Calculations on PbInSb2 in R-3m with DFT (r2SCAN) yield a D_calc of 7.865 g/cc, an average nearest-neighbor distance of 3.068 angstrom, a length of lattice vector a of 4.379 angstrom, a c lattice constant of 21.57 angstrom and an average nearest-neighbor distance at the 6-coordinate Pb site of 3.175 angstrom.
With DFT (PBEsol), we obtain for Sc2Ca3O6 in I4/mmm a theoretical band gap of 2.92 eV.
Calculations on WBaO4 in I41/amd with LAK (remark: doubtful: it includes the strain energy of another functional's geometry) yield a relative energy vs. the I41/a polymorph of 53.48 meV/atom.
Calculations on AuSr2P in Fm-3m with DFT (r2SCAN) yield a theoretical band gap of 0.84 eV.
Calculations on AgCa2LiBr6 in R3 (under uniaxial strain of +4.5% in the [1-100] direction) with DFT (PBEsol) yield a strain-induced change in total energy of 3.581 meV/atom and a uniaxial tensile stress (negative in compression) of 0.916 GPa.
Calculations on ω-Fe in P6/mmm with BLYP yield a density of states within about 0.2 eV of the Fermi energy of 1.155 states/eV per atom, a Fermi velocity averaged over the Fermi surface of 2.659 10⁵ m/s, a degree of spin polarisation around EF of -48.04 % and a highest spin magnetic moment among all atomic sites of 2.587 μB. Experiment gives Fe (fcc, Fm-3m) an ordered moment of 0.7 μB (for Fe, metastable fcc phase).
Calculations on MoLuO4Br in P-1 with HSE06+BSE (remark: doubtful) yield a binding energy of the first direct exciton of 0.637 eV and an index of refraction n at a wavelength of 589 nm accounting for electron-hole attraction of 2.105.
With rVV10, we obtain for orthorhombic CuGeO3 in Pmma (biaxially strained by +0.5% in the (001) plane) (remark: not the ground state) a mean atomic volume of 12.4 Å^3/atom. When unstrained CuGeO3 (Pmma) is measured, the volume is 11.95 Å³/atom (diffraction).